Calculated properties

| Formula | Symmetry | Case | Theory | Remark | Result | expt. |
|---|---|---|---|---|---|---|
| LaClAt2 | R3m | +3% (0001) biaxial strain, out-of-plane dimension fixed | r2SCAN+D3(BJ) | - | calculated smallest direct gap 2.231 eV | - |
| RhGe (rhodium germanide) | F-43m | - | SevenNet-l3i5 (machine-learned potential) | - | formation energy 0.10 eV/atom | RhGe (Pnma): formation enthalpy = -110 kJ/mol (by direct synthesis calorimetry) |
| InAuAg2 | P4/mmm | - | PET-OMat-S (machine-learned potential) | - | lowest optical phonon at the zone centre (negative if imaginary) 61.34 cm⁻¹ | - |
| CuClI | P-1 | -0.75% axial strain in the [100] direction | r2SCAN+D3(BJ) | - | longest distance from Cl to its first shell of neighbours 2.311 Å; mean transverse strain 0.116 % | - |
| Pt2NiSi | Fmmm | - | r2SCAN | - | formation energy -0.51 eV/atom | - |
| Ag3SiTe4 | I-42m | - | TM | - | density of states within about 0.2 eV of the Fermi level 0.607 states/eV per atom | - |
| CsMg4SbBi2 | P4/mmm | - | r2SCAN | - | elastic Debye temperature 186.3 K | - |
| GaPt5As | P4/mmm | - | PBEsol | - | elastic constant C33 282.1 GPa; elastic constant C44 80.76 GPa; Poisson's ratio (Hill average) 0.360; longitudinal speed of sound in a polycrystal 4.326 km/s; transverse speed of sound in a polycrystal 2.025 km/s; elastic Debye temperature 272.0 K | - |
| ordered CdSe0.5Te0.5 | Pmmn | - | r2SCAN+rVV10 | - | formation energy -0.50 eV/atom | - |
| infinite-layer SrCuO2 | P4/mmm | - | SevenNet-0 (machine-learned potential) | - | formation energy -1.75 eV/atom | - |
| Hf2Sn2S7Se | P3m1 | - | PET-OMAD-S+D3(BJ) (machine-learned potential) | - | formation energy -1.12 eV/atom | - |
| Ag2TeCl6 | R3 | R3 order with 33% unlike pairs | SCAN | doubtful: it includes the strain energy of another functional's geometry | formation energy -0.63 eV/atom | - |
| ordered Mg0.5Cd0.5Se | Amm2 | +1% (100) biaxial strain | PET-OMat-S (machine-learned potential) | - | volume 30.3 Å³/atom | - |
| VClBr3 | Pmn2_1 | 1 GPa | HSE06+D3(BJ) | - | net magnetic moment 0.20 μB/atom | - |
| NiFr2F6 | Fm-3m | +1.5% (001) biaxial strain | HSE06 | doubtful | mean electron effective mass 5.19 m_e | - |
| Ir4FeCa2Ge3 | P-4m2 | - | LDA | - | density of states within about 0.2 eV of the Fermi level 0.600 states/eV per atom; spin polarisation near the Fermi level -32.70 %; largest spin moment on one atom 2.785 μB | - |
| HfBi2CaO6 | R3 | - | r2SCANh | - | calculated band gap 4.23 eV | - |
| C16H6N4O4 | P2_1 | 1.5 GPa | PET-OMAD-S+D3(BJ) (machine-learned potential) | - | lowest optical phonon at the zone centre (negative if imaginary) 31.71 cm⁻¹ | - |
| B1 niobium monocarbide | - | +1.6% (110) biaxial strain | MEAM (force field) | - | volume 12.1 Å³/atom | unstrained NbC (Fm-3m): volume = 11.16 Å³/atom (diffraction) |
| MgCaPF | P4/nmm | - | rev-vdW-DF2 | - | bulk modulus 59 GPa | - |
| Ni3CuBa2P8 | P-4m2 | - | PET-MAD-S 1.6 (machine-learned potential) | - | volume 17.8 Å³/atom | - |
| calcite-type indium borate | R-3c | - | PBEsol | - | calculated smallest direct gap 3.265 eV | - |
| GaIn4B2N7 | Imm2 | - | LDA | - | calculated band gap 0.41 eV | - |
| PdPt6Au2In3 | P3m1 | - | r2SCAN | - | calculated band gap 0.00 eV | - |